Simulation summary

r2SCAN predicts that FeHoC<sub>2</sub> (Amm2) has an atomic volume of 12.1 A^3/atom.
r2SCAN gives Sr3Nb2O8 (R-3m) an atomic volume of 15.7 A^3/atom.
r2SCAN predicts that CuCo<sub>8</sub>Zr<sub>3</sub> (R3m) has an atomic volume of 13.4 A^3/atom.
r2SCAN predicts that In<sub>6</sub>CoO<sub>12</sub> (R-3) has an atomic volume of 11.8 A^3/atom.
r2SCAN predicts that ordered In<sub>0.5</sub>Ga<sub>0.5</sub>O (Ima2) has an atomic volume of 14.7 A^3/atom.
PBEsol gives Pb<sub>3</sub>Pa (Pm-3m) an atomic volume of 26.6 A^3/atom.
r2SCAN predicts that FeTa<sub>4</sub>Ge (P4/mcc) has an atomic volume of 16.3 A^3/atom.
r2SCAN+rVV10 predicts that WSn<sub>3</sub>O<sub>6</sub> (C2/c) has an atomic volume of 16.1 A^3/atom.
r2SCAN predicts that L12 Tl<sub>3</sub>Y has an atomic volume of 26.5 A^3/atom. Measurements on it find a volume of 25.63 Å³/atom (diffraction).
r2SCAN+rVV10 gives SnSeS (P21/c) an atomic volume of 29.1 A^3/atom.
r2SCAN predicts that AgHf4N3 (R-3m) has an atomic volume of 13.8 A^3/atom.
r2SCAN gives Zr<sub>3</sub>ScN<sub>4</sub> (R-3m) an atomic volume of 11.9 A^3/atom.